compound; symmetry; method; result; measured
Hf2ZrSSe5; Cm, No. 8; PBE+D3(BJ); "D_calc 6.751 g/cm^3; mean distance to the closest neighbouring atom 2.626 Å; length of lattice vector a 13.66 Å; b-axis lattice constant 3.709 Å; c-axis length 8.804 Å; interaxial angle β in the conventional cell 105.3 degrees"; -
CdCO3; Pnma, No. 62; MACE-MPA-0 (machine-learned potential); volume 12.4 Å³/atom; CdCO3 (R-3c): volume 11.39 Å³/atom (diffraction)